According to r2SCAN+rVV10, trigonal Ge3TeSe2 (P3m1, no. 156) has a volume of 24.2 Å³/atom. At the r2SCAN level, monoclinic La8ReZn7C8 (Cm, no. 8) shows a volume of 20.1 Å³/atom. According to r2SCAN+rVV10, tetragonal AgCd2InSe4 (I-42m, no. 121) has a volume of 28.0 Å³/atom. According to r2SCAN+U, CrVO4-type titanium(III) phosphate has a volume of 11.3 Å³/atom. In experiments on it, the volume is 11.09 Å³/atom (diffraction). At the r2SCAN level, D03 Fe3Co (Fm-3m, no. 225) shows a volume of 11.4 Å³/atom. According to r2SCAN+rVV10, cubic cadmium sulfide (F-43m, no. 216) has a volume of 25.0 Å³/atom. When it is measured, the volume is 24.81 Å³/atom (diffraction). According to r2SCAN, cubic Sr3AsN (Pm-3m, no. 221) has a volume of 26.3 Å³/atom. According to r2SCAN+rVV10, tetragonal AgInGeSe4 (I-4, no. 82) has a volume of 26.0 Å³/atom. According to r2SCAN, monoclinic Sr2GaSnN (P21/m, no. 11) has a volume of 25.7 Å³/atom. According to r2SCAN, triclinic Y16Bi15VO48 (P1, no. 1) has a volume of 15.9 Å³/atom. At the r2SCAN level, tetragonal Gd3Al2 (P42/mnm, no. 136) shows a volume of 26.5 Å³/atom. At the r2SCAN level, L12 CoNi3 (Pm-3m) shows a volume of 10.7 Å³/atom. According to r2SCAN+rVV10, ScSbS3 (Pnma) has a volume of 23.0 Å³/atom. At the r2SCAN level, monoclinic Ba2Bi2O5 (P21/c, no. 14) shows a volume of 18.9 Å³/atom. At the HSE06 level, monoclinic KGdPdO3 (C2/m, no. 12) shows a volume of 15.2 Å³/atom. Experiment gives it a volume of 15.04 Å³/atom (294 K, diffraction). According to r2SCANh, tetragonal CuZn2InSe4 (I-42m, no. 121) has a volume of 23.6 Å³/atom.